Simulation summary

- A-type Y2O3: DFT-PBEsol mean phonon thermal conductivity κph at a temperature of 300 K 5.782 W m⁻¹ K⁻¹, κL (⊥ c, 300 K) 5.782 W m⁻¹ K⁻¹, κL,c(300 K) 5.781 W m⁻¹ K⁻¹, average lattice thermal conductivity of the isotopically pure crystal at 300 K 5.784 W m⁻¹ K⁻¹; vs measured: Y2O3 (Ia-3): thermal conductivity 13.5 W/(m K) (approximate value), thermal conductivity 12.8 W/(m K) (295 K), thermal conductivity 14.8 W/(m K) (polycrystal, 99.99% dense, 295 K, laser flash)
- rhombohedral Cd3HgSeTe3 (R3m, rhombohedral): DFT-r2SCAN (remark: doubtful) mean phonon thermal conductivity κph at a temperature of 300 K 1.490 W m⁻¹ K⁻¹, κL (⊥ c, 300 K) 1.674 W m⁻¹ K⁻¹, κL,c(300 K) 1.121 W m⁻¹ K⁻¹, average lattice thermal conductivity of the isotopically pure crystal at 300 K 1.501 W m⁻¹ K⁻¹
- tetragonal ZnSnP2 (P-4m2, tetragonal): DFT-PBEsol (remark: doubtful) mean phonon thermal conductivity κph at a temperature of 300 K 48.76 W m⁻¹ K⁻¹, κL (⊥ c, 300 K) 51.28 W m⁻¹ K⁻¹, κL,c(300 K) 43.72 W m⁻¹ K⁻¹, average lattice thermal conductivity of the isotopically pure crystal at 300 K 58.14 W m⁻¹ K⁻¹; vs measured: ZnSnP2 (I-42d): thermal conductivity 4.2 W/(m K) (polycrystal, 300 K, flash thermal diffusivity)
- CdHgSe2 (I-42d): DFT-r2SCAN (remark: doubtful: two programs disagree under PBEsol) mean phonon thermal conductivity κph at a temperature of 300 K 0.836 W m⁻¹ K⁻¹, κL (⊥ c, 300 K) 0.828 W m⁻¹ K⁻¹, κL,c(300 K) 0.851 W m⁻¹ K⁻¹, average lattice thermal conductivity of the isotopically pure crystal at 300 K 0.837 W m⁻¹ K⁻¹
- monoclinic Cu3ScAl2O6 (C2/m, monoclinic): PET-MAD-S 1.6 (machine-learned potential) mean phonon thermal conductivity κph at a temperature of 300 K 24.31 W m⁻¹ K⁻¹, average lattice thermal conductivity of the isotopically pure crystal at 300 K 24.56 W m⁻¹ K⁻¹
- orthorhombic InGa2N3 (Imm2, orthorhombic): PET-OMat-S (machine-learned potential) mean phonon thermal conductivity κph at a temperature of 300 K 70.88 W m⁻¹ K⁻¹, average lattice thermal conductivity of the isotopically pure crystal at 300 K 78.68 W m⁻¹ K⁻¹
- theta-Al2O3, at 3 GPa: PET-OMAD-S (machine-learned potential) mean phonon thermal conductivity κph at a temperature of 300 K 38.36 W m⁻¹ K⁻¹, average lattice thermal conductivity of the isotopically pure crystal at 300 K 38.44 W m⁻¹ K⁻¹; vs measured: Al2O3 (α, R-3c) at ambient pressure: thermal conductivity 40 W/(m K) (approximate)
- M-type LuTaO4 (C2/c): PET-OMAD-S (machine-learned potential) mean phonon thermal conductivity κph at a temperature of 300 K 2.236 W m⁻¹ K⁻¹, average lattice thermal conductivity of the isotopically pure crystal at 300 K 2.237 W m⁻¹ K⁻¹
- HgZnSSe (Pmm2): PET-OMat-S (machine-learned potential) mean phonon thermal conductivity κph at a temperature of 300 K 2.000 W m⁻¹ K⁻¹, average lattice thermal conductivity of the isotopically pure crystal at 300 K 2.020 W m⁻¹ K⁻¹
- scheelite-type YVO4: PET-MAD-S 1.6 (machine-learned potential) mean phonon thermal conductivity κph at a temperature of 300 K 7.603 W m⁻¹ K⁻¹, κL (⊥ c, 300 K) 8.357 W m⁻¹ K⁻¹, κL,c(300 K) 6.093 W m⁻¹ K⁻¹, average lattice thermal conductivity of the isotopically pure crystal at 300 K 7.607 W m⁻¹ K⁻¹; vs measured: YVO4 (I41/amd): thermal conductivity 7 W/(m K) (single crystal, along a, undoped, approximate literature average), thermal conductivity 8.9 W/(m K) (in the basal plane, 295 K, quasi-one-dimensional flash method), thermal conductivity 12.1 W/(m K) (along c, 295 K, quasi-one-dimensional flash method)
- rhombohedral MgCN2 (R-3m, rhombohedral): DFT-r2SCAN (remark: doubtful: two programs disagree under PBEsol) mean phonon thermal conductivity κph at a temperature of 300 K 28.08 W m⁻¹ K⁻¹, average lattice thermal conductivity of the isotopically pure crystal at 300 K 29.18 W m⁻¹ K⁻¹
- wurtzite MgO (P6_3mc, hexagonal): DFT-r2SCAN mean phonon thermal conductivity κph at a temperature of 300 K 112.6 W m⁻¹ K⁻¹, κL (⊥ c, 300 K) 103.7 W m⁻¹ K⁻¹, κL,c(300 K) 130.4 W m⁻¹ K⁻¹, average lattice thermal conductivity of the isotopically pure crystal at 300 K 125.2 W m⁻¹ K⁻¹; vs measured: MgO (Fm-3m): thermal conductivity 36 W/(m K) (filler material); MgO (cubic, Fm-3m): thermal conductivity 37.7 W/(m K) (311 K), thermal conductivity 36 W/(m K)
- orthorhombic Ta3N5 (Cmcm, orthorhombic): PET-OMAD-S (machine-learned potential) mean phonon thermal conductivity κph at a temperature of 300 K 12.07 W m⁻¹ K⁻¹, average lattice thermal conductivity of the isotopically pure crystal at 300 K 12.07 W m⁻¹ K⁻¹
- orthorhombic Al3PSb2 (Imm2, orthorhombic): PET-OMat-S (machine-learned potential) mean phonon thermal conductivity κph at a temperature of 300 K 29.50 W m⁻¹ K⁻¹, average lattice thermal conductivity of the isotopically pure crystal at 300 K 30.18 W m⁻¹ K⁻¹
- orthorhombic Sn (Pbam, orthorhombic): PET-OMAD-S (machine-learned potential) (remark: metallic, and in good metals electrons carry most of the heat; the lattice part leaves out scattering by electrons, so may be too high) mean phonon thermal conductivity κph at a temperature of 300 K 2.619 W m⁻¹ K⁻¹, average lattice thermal conductivity of the isotopically pure crystal at 300 K 2.649 W m⁻¹ K⁻¹; vs measured: Sn (I41/amd): thermal conductivity 67 W/(m K) (273 K)
- tetragonal InGa2AlAs4 (P-42m, tetragonal): PET-MAD-S 1.6 (machine-learned potential) mean phonon thermal conductivity κph at a temperature of 300 K 21.80 W m⁻¹ K⁻¹, κL (⊥ c, 300 K) 21.57 W m⁻¹ K⁻¹, κL,c(300 K) 22.26 W m⁻¹ K⁻¹, average lattice thermal conductivity of the isotopically pure crystal at 300 K 22.01 W m⁻¹ K⁻¹
- Ge3Si4 (R-3m): PET-MAD-S 1.6 (machine-learned potential) mean phonon thermal conductivity κph at a temperature of 300 K 70.59 W m⁻¹ K⁻¹, κL (⊥ c, 300 K) 77.94 W m⁻¹ K⁻¹, κL,c(300 K) 55.88 W m⁻¹ K⁻¹, average lattice thermal conductivity of the isotopically pure crystal at 300 K 82.23 W m⁻¹ K⁻¹
- CuAu-ordered GaAlAs2 (P-4m2, tetragonal), at 2 GPa: PET-MAD-S 1.6 (machine-learned potential) mean phonon thermal conductivity κph at a temperature of 300 K 42.24 W m⁻¹ K⁻¹, κL (⊥ c, 300 K) 43.32 W m⁻¹ K⁻¹, κL,c(300 K) 40.07 W m⁻¹ K⁻¹, average lattice thermal conductivity of the isotopically pure crystal at 300 K 42.96 W m⁻¹ K⁻¹; vs measured: Al0.5Ga0.5As (alloy, F-43m) at ambient pressure: thermal conductivity 11 W/(m K) (alloy)
- tetragonal ZrTiSi2O8 (I-4m2, tetragonal): PET-MAD-S 1.6+D3(BJ) (machine-learned potential) mean phonon thermal conductivity κph at a temperature of 300 K 10.91 W m⁻¹ K⁻¹, κL (⊥ c, 300 K) 10.28 W m⁻¹ K⁻¹, κL,c(300 K) 12.16 W m⁻¹ K⁻¹, average lattice thermal conductivity of the isotopically pure crystal at 300 K 11.01 W m⁻¹ K⁻¹
- AlSb: PET-OMat-S (machine-learned potential) mean phonon thermal conductivity κph at a temperature of 300 K 37.62 W m⁻¹ K⁻¹, average lattice thermal conductivity of the isotopically pure crystal at 300 K 38.64 W m⁻¹ K⁻¹; vs measured: thermal conductivity 0.56 W/(cm K)
- tetragonal TiSiC2 (P-4m2, tetragonal), at 10 GPa: PET-OMat-S (machine-learned potential) mean phonon thermal conductivity κph at a temperature of 300 K 57.80 W m⁻¹ K⁻¹, κL (⊥ c, 300 K) 73.21 W m⁻¹ K⁻¹, κL,c(300 K) 26.97 W m⁻¹ K⁻¹, average lattice thermal conductivity of the isotopically pure crystal at 300 K 60.93 W m⁻¹ K⁻¹
- rhombohedral InTe (R3m, rhombohedral): PET-OMAD-S+D3(BJ) (machine-learned potential) mean phonon thermal conductivity κph at a temperature of 300 K 2.880 W m⁻¹ K⁻¹, κL (⊥ c, 300 K) 3.395 W m⁻¹ K⁻¹, κL,c(300 K) 1.851 W m⁻¹ K⁻¹, average lattice thermal conductivity of the isotopically pure crystal at 300 K 2.906 W m⁻¹ K⁻¹; vs measured: InTe (I4/mcm): thermal conductivity 0.5 W/(m K) (300 K, lattice part, approximate), thermal conductivity 1 W/(m K) (300 K), thermal conductivity 1.2 W/(m K) (single crystal, along c, 300 K, less the electrons' part, PPMS thermal transport option)
- alpha-CdP2: PET-OMAD-S (machine-learned potential) mean phonon thermal conductivity κph at a temperature of 300 K 7.611 W m⁻¹ K⁻¹, average lattice thermal conductivity of the isotopically pure crystal at 300 K 7.780 W m⁻¹ K⁻¹; vs measured: CdP2 (P43212): thermal conductivity 15 W/(m K) (single crystal, 300 K)
- beta-CuCNS (P6_3mc, hexagonal): DFT-PBEsol (remark: doubtful) mean phonon thermal conductivity κph at a temperature of 300 K 4.237 W m⁻¹ K⁻¹, κL (⊥ c, 300 K) 3.728 W m⁻¹ K⁻¹, average lattice thermal conductivity of the isotopically pure crystal at 300 K 4.256 W m⁻¹ K⁻¹
- orthorhombic HfO2 (Pca2_1, orthorhombic): PET-OMAD-S+D3(BJ) (machine-learned potential) mean phonon thermal conductivity κph at a temperature of 300 K 11.89 W m⁻¹ K⁻¹, average lattice thermal conductivity of the isotopically pure crystal at 300 K 11.94 W m⁻¹ K⁻¹; vs measured: HfO2 (phase not stated): thermal conductivity 1.14 W/(m K) (298 to 698 K)
- hexagonal NaScO2 (P6_3/mmc, hexagonal): DFT-r2SCAN mean phonon thermal conductivity κph at a temperature of 300 K 12.27 W m⁻¹ K⁻¹, κL (⊥ c, 300 K) 15.19 W m⁻¹ K⁻¹, κL,c(300 K) 6.431 W m⁻¹ K⁻¹, average lattice thermal conductivity of the isotopically pure crystal at 300 K 12.28 W m⁻¹ K⁻¹
- zinc blende CdO, at 6 GPa: DFT-PBEsol mean phonon thermal conductivity κph at a temperature of 300 K 4.694 W m⁻¹ K⁻¹, average lattice thermal conductivity of the isotopically pure crystal at 300 K 4.772 W m⁻¹ K⁻¹
- 4H-SnS2 (P63mc), +1% biaxial strain in the (0001) plane: PET-MAD-S 1.6+D3(BJ) (machine-learned potential) mean phonon thermal conductivity κph at a temperature of 300 K 8.277 W m⁻¹ K⁻¹, κL (⊥ c, 300 K) 11.76 W m⁻¹ K⁻¹, κL,c(300 K) 1.320 W m⁻¹ K⁻¹, average lattice thermal conductivity of the isotopically pure crystal at 300 K 8.447 W m⁻¹ K⁻¹; vs measured: SnS2 (P-3m1): thermal conductivity 3.45 W/(m K) (nanostructure, 16 nm, in the basal plane, 295 K, microfabricated thermoelectric measurement platform)
- orthorhombic Ga4PAs3 (Amm2, orthorhombic): PET-OMat-S (machine-learned potential) mean phonon thermal conductivity κph at a temperature of 300 K 26.12 W m⁻¹ K⁻¹, average lattice thermal conductivity of the isotopically pure crystal at 300 K 26.55 W m⁻¹ K⁻¹
- TeSeO6 (R-3), 1 + 1 superlattice: PET-MAD-S 1.6 (machine-learned potential) mean phonon thermal conductivity κph at a temperature of 300 K 55.63 W m⁻¹ K⁻¹, κL (⊥ c, 300 K) 50.05 W m⁻¹ K⁻¹, κL,c(300 K) 66.81 W m⁻¹ K⁻¹, average lattice thermal conductivity of the isotopically pure crystal at 300 K 57.52 W m⁻¹ K⁻¹
- tetragonal MgZnSe2 (P-4m2, tetragonal), +1.5% shear strain between [100] and [001]: PET-MAD-S 1.6 (machine-learned potential) mean phonon thermal conductivity κph at a temperature of 300 K 16.66 W m⁻¹ K⁻¹, κL (⊥ c, 300 K) 17.68 W m⁻¹ K⁻¹, κL,c(300 K) 14.63 W m⁻¹ K⁻¹, average lattice thermal conductivity of the isotopically pure crystal at 300 K 17.89 W m⁻¹ K⁻¹
- B2NP (P-4m2), -1% biaxial strain in the (001) plane: PET-OMat-S (machine-learned potential) mean phonon thermal conductivity κph at a temperature of 300 K 123.4 W m⁻¹ K⁻¹, κL (⊥ c, 300 K) 129.1 W m⁻¹ K⁻¹, κL,c(300 K) 112.0 W m⁻¹ K⁻¹, average lattice thermal conductivity of the isotopically pure crystal at 300 K 130.6 W m⁻¹ K⁻¹